Simulation summary

formula & space group & system & theory & remark & highest zone-center phonon frequency [cm⁻¹] & measured \\
\hline
GaInN$_{2}$ & P$\bar{4}$m2 & -0.5% (001) biaxial strain & PET-OMAD-S (machine-learned potential) & without LO-TO splitting & 613 & - \\
chalcopyrite silver gallium diselenide & I$\bar{4}$2d & -2.4% (001) biaxial strain & DFT-PBEsol & without LO-TO splitting & 243 & unstrained AgGaSe2 (I-42d): highest zone-centre phonon 252 cm⁻¹ (by infrared spectroscopy) \\